According to r2SCAN+rVV10, Bi12GeO20 in I23 has a cell volume per atom of 15.7 Å^3/atom. In experiments on it, the volume is 15.82 Å³/atom (diffraction). At the r2SCAN+rVV10 level, Ca3PbS4 in Cmmm shows a cell volume per atom of 23.8 Å^3/atom.